Simulation summary

| crystal | symmetry | method | remark | calculated bandgap energy [eV] | experimental value |
|---|---|---|---|---|---|
| rhombohedral N₂ThZr | #166 | DFT (r2SCAN) | - | 0.0 | - |
| Cs2BaF4 | Pbam | hybrid DFT (HSE06) | - | 7.3 | - |
| monoclinic IrO₆Os₂ | #14 | DFT (r2SCAN) | - | 0.0 | - |
| rhombohedral ErS₂Tl | #166 | hybrid DFT (HSE06) | 4f levels left out | 1.8 | - |
| orthorhombic AlCl₃IK | #33 | DD-r²SCANH with spin-orbit coupling | - | 7.5 | - |
| rhombohedral F₆HfZn | #148 | DFT (r2SCAN) | - | 6.9 | - |
| hexagonal BrCl₃Zr₂ | #187 | HSEsol | - | 1.0 | - |
| triclinic CdO₅SbTl₃ | #2 | hybrid DFT (HSE06) | - | 2.4 | - |
| monoclinic ClFPd | #4 | hybrid DFT (HSE06) | - | 2.4 | - |
| orthorhombic Ag₂BaS₄Si | #23 | hybrid DFT (HSE06) | - | 1.9 | Ag2BaS4Si (I-42m): band gap = 2.2 eV (powder, diffuse reflectance) |
| RbTiF4 | P4/mmm | r²SCAN+U | - | 2.1 | - |
| tetragonal BaO | #109 | r²SCANh | - | 3.7 | BaO (rocksalt, Fm-3m): band gap = 4.0 eV |